Calculated properties

According to PBEsol, ZnSiN2 (R3m) (-3% biaxial strain in the (10-10) plane) has a lattice parameter c of 15.01 Å, a theoretical density of 5.003 g/cm³, an average nearest-neighbor distance of 1.761 Å, a shortest center-to-vertex distance in the N coordination polyhedron of 1.647 Å, a first-shell N bond distance (max.) of 2.023 Å and a strain along the (10-10) plane normal of 2.363 %.
At the PBE+D3 level, ordered In0.4Ga0.6N (C2) shows a ΔH_f of -0.4 eV/atom.
According to PBE, NiLaP (P63/mmc) has a volume of 19 Å3/atom.
At the PBEsol level, Cu2Ba2PSb (P-6m2) (+1% (0001) biaxial strain) shows a volume of 26 Å3/atom.
At the r2SCAN+rVV10 level, a 2D sheet of PtSe (in the PtTe lattice) shows a density of electronic states g(E) within roughly 0.2 eV on either side of the Fermi level of 0.674 states/eV per atom.
Experimentally, SiC (24-layer polytype, R3m) has a volume of 10.37 Å³/atom (diffraction). According to LDA, carborundum (Imm2) has a volume of 10 Å3/atom.
At the PET-MAD-S 1.6 (machine-learned potential) level, ordered In0.8Ga0.2Sb (Imm2) (strained +3.6% in shear between [010] and [100]) shows an energy difference ΔE with respect to the unstrained lattice of 1.906 meV atom⁻¹ and a shear stress of 0.513 GPa.
When unstrained AlN (P63mc) is measured, the electronic permittivity is 4.6. According to LDA, wurtzite AlN (P63mc) (-0.8% biaxial strain in the (10-10) plane) has a mean high-frequency relative permittivity of 4.511.
According to optB86b-vdW, selenium monosulfide (C2) (C2 configuration, 100% heteroatomic pairs) (remark: doubtful: it includes the strain energy of another functional's geometry) has a ΔH_f of 0.0 eV/atom.
When ZnS (15R, R3m) at ambient pressure is measured, a = 3.83, c = 46.84 Å. When ZnS (wurtzite 2H, P63mc) at ambient pressure is measured, the density is 4.09 g/cm³ (X-ray density). At the PBEsol level, zinc monosulfide (R3m) (at 12 GPa) shows a unit cell dimension a of 3.639 Å, a lattice parameter c of 44.76 Å, a theoretical density of 4.729 g/cm³, an average nearest-neighbor distance of 2.230 Å and a shortest interatomic distance involving Zn of 2.229 Å.
At the PBE level, AlNbB4 (Pmmm) shows a volume of 9 Å3/atom.
At the r2SCAN+rVV10 level, CoCuLi4O4 (P2/m) shows a magnetic moment of 0.3 Bohr magnetons per atom.